1. 8H-BaMnO3, (10-10) face: r2SCAN+U surface formation energy 0.8 J/m^2
2. SrCeO3 (space group Pnma, #62): HSE E_form -3.2 eV atom⁻¹; vs observed: formation enthalpy = -1687 kJ/mol (298.15 K, solution calorimetry in HCl + KI)
3. Cd2(SO4)(OH)2 (space group C2/c), (001) surface: r²SCAN E_vac − E_VBM 7.1 eV
4. alpha-BeO, carriers: electrons: PBEsol, with HSE06's band energies best-axis electron mobility from a full-matrix-element calculation 460 cm²/(V s), ab-plane electron mobility μe for tetragonal, trigonal or hexagonal symmetry 460 cm²/(V s), mobility of electrons along the unique axis c of a uniaxial crystal 450 cm²/(V s), weighted electron mobility μ(m*_DOS/me)^(3/2) 200 cm²/(V s), electron momentum relaxation time 150 fs, absolute value of the Seebeck coefficient S at n = 10¹⁸ cm⁻³ (n-type, same model) 390 uV/K
5. o'-P2O5: r2SCAN+rVV10 (remark: with a line 85% as strong at 286 cm⁻¹) position of the strongest Raman peak between 120 and 400 cm⁻¹ 308 cm⁻¹
6. Li2SnGeS4 (space group I-42m, #121), carriers: holes: HSE mh* in the lightest direction (HSE06) 0.45 m_e, largest principal hole effective mass (HSE06) 1.00 m_e, assured hole DOS mass mdh calculated with the HSE06 hybrid functional 1.29 m_e, valence-band Nv*K* at the HSE06 level 2.5, assured valence-band Fermi surface complexity factor Nv*K* from HSE06 2.5, minimum vertical separation between the two highest valence bands near the VBM (HSE06) 0.56 eV
7. Nd2O2Se (space group P-3m1, #164): HSE κph(300 K) along a from HSE06 Boltzmann transport calculations 14.01 W/(m K), HSE06-BTE κl ∥ b at room temperature 14.01 W/(m K), lattice thermal conductivity along the c axis at room temperature (BTE, HSE06) 9.29 W/(m K), phonon mean free path at 50% cumulative lattice thermal conductivity at room temperature (BTE, HSE06) 44.4 nm, average isotopically pure lattice thermal conductivity at room temperature (BTE, HSE06) 13.22 W/(m K), HSE06 four-phonon scattering fraction for heat-carrying modes at room temperature 5 %
8. CaCdZn2Se4 (space group I-42m): r2SCAN+rVV10 max. principal κL (300 K, BTE, r2SCAN) 2.84 W/(m K)